compound  symmetry  theory  bulk modulus [GPa]  measured
CrB-type NiPr  -  r2SCAN meta-GGA  62  -
Zn3Ni12Hf  Im-3m  r2SCAN meta-GGA  193  -
Pd2Ti3  I4/mmm  r2SCAN meta-GGA  151  -
Al4Cu3Co  P4/mmm  r2SCAN meta-GGA  147  -
olivine-type CaYGaO4  Pnma  r2SCAN meta-GGA  129  -
CdIn3AsTe4  P1  r2SCAN meta-GGA  29  -
Ba2SiTe4  P2_1  r2SCAN meta-GGA  21  -
Ge2TeSe  R-3m  r2SCAN meta-GGA  57  Ge2TeSe (alloy, R3m): bulk modulus 43 GPa (synchrotron powder XRD in a diamond anvil cell)